Formula, Symmetry, Case, Functional, Remark, Result, observed
LaPd2Al2, "P4/nmm, #129", "(100) surface plane, 6.6 Å film", GGA-PBEsol, -, surface energy 1.32 J/m², -
NaTaO3, R-3, -, r2SCANh, -, calculated band gap 6.00 eV, "NaTaO3 (perovskite, Pnma): band gap = 4.0 eV (powder, solid-state synthesis at 850 °C)"
BaSrZrTiO6, "F-43m, #216", -, PBE+U, -, calculated band gap 2.50 eV, -
NbSnS2, "P63/mmc, #194", "manganese-on-tin substitution, 1 in 8", r2SCAN meta-GGA, -, lattice constant a 3.330 Å; lattice constant c 17.25 Å; mean distance from the doped site to its 2 nearest neighbours 2.609 Å; change in volume per atom -1.957 %, -
BaSrSb6, "P4/mmm, #123", -, GGA-PBE, doubtful, density of states within about 0.4 eV of the Fermi level 0.605 states/eV per atom, -
Ag2Cu3Cl4Br, "R3m, #160", "(11-20) surface plane, 3.9 Å film", GGA-PBE, -, calculated smallest direct gap 1.055 eV, -
Ga2AlBAs4, Pm, -, GGA-PBE, -, density 4.693 g/cm³; mean distance to the nearest neighbour 2.299 Å; lattice constant a 5.563 Å; lattice constant b 3.883 Å; lattice constant c 7.813 Å; β of the conventional cell 90.11 °, -
Mo4SSe7, "Pm, #6", -, HSE06@PBE, -, calculated widest gap near the Fermi level 1.254 eV; calculated gap between filled and empty levels 1.254 eV, -
ZrGeSi4N8, "P1, #1", -, GFN1-xTB (tight binding), doubtful, mean electron effective mass 4.99 electron masses, -
W4SSe7, "P3m1, #156", "gallium-on-tungsten substitution (site 1 of 4), 1 in 12", GGA-PBE, -, calculated gap between filled and empty levels 0.000 eV, -
Sn5Sb, "Cm, #8", "(010) surface plane, 9.1 Å film", rev-vdW-DF2, doubtful, density of states within about 0.2 eV of the Fermi level 0.498 states/eV per atom, -
Si6C5Ge, Pmm2, "B substituting for C (site 3 of 3), 20% B", GFN1-xTB (tight binding), -, density of states within about 0.4 eV of the Fermi level 0.095 states/eV per atom, -
TiVS2Se2, -, sheet, GGA-PBE, -, work function 5.29 eV, -
ZnO, -, "(10-10) film, about 11 Å thick, with Ni for the outermost Zn", GGA-PBEsol, -, largest spin moment on one atom 1.457 μB, -
TiW3Al2C2, "P3m1, #156", -, PET-OMat-S (machine-learned potential), -, bulk modulus 184 GPa, -
BiIn3O6, "R3, #146", "tin-on-indium substitution (site 3 of 3), 1 in 9", GGA-PBE, -, lattice constant a 5.740 Å; lattice constant c 14.95 Å; mean distance from the doped site to its 6 nearest neighbours 2.165 Å; change in volume per atom 0.610 %, -
NbSiC2, "R3m, #160", "neutral silicon vacancy, 28-atom cell, from the pure elements", AM05, doubtful: it includes the strain energy of another functional's geometry, formation energy 3.77 eV, -
Cs2SnCl3I3, "Fmm2, #42", -, GGA-PBE, -, mean electron effective mass 0.43 electron masses, -
wolframite indium orthotantalate, "P2/c, #13", -, r2SCAN meta-GGA, -, volume 12.2 Å³ per atom, volume = 11.98 Å³/atom (diffraction)
Al5As4Sb, I-4m2, "(100) surface, 8.2 Å film", r2SCAN meta-GGA, -, calculated smallest direct gap 1.503 eV, -
W2GeSi, "P-6m2, #187", "(11-20) surface plane, 6.3 Å film", GGA-PBEsol, -, mean distance to the nearest neighbour 2.503 Å; distance between the film's outermost nuclei 5.309 Å; shortest distance between two atoms 2.497 Å, -
SnGeO4, "P21212, #18", "(010) surface plane, 5.1 Å film", HSE06@PBE, -, calculated smallest direct gap 2.239 eV, -
Li9BiSb2, "Immm, #71", -, GGA-PBEsol, -, hole mass (harmonic mean over directions) 0.252 m_e; shear modulus (Hill average) 26.29 GPa; Young's modulus (Hill average) 62.14 GPa; highest zone-centre vibration of the computed cell 400.4 cm⁻¹; energy of mixing from Li3Sb and Li3Bi in the Fm-3m structure 1.212 meV/atom; Poisson's ratio (Hill average) 0.182, -
CoFe, "P-6m2, #187", "(11-20) surface plane, 8.7 Å film", GGA-PBEsol, doubtful, spin polarisation near the Fermi level -72.70 %, -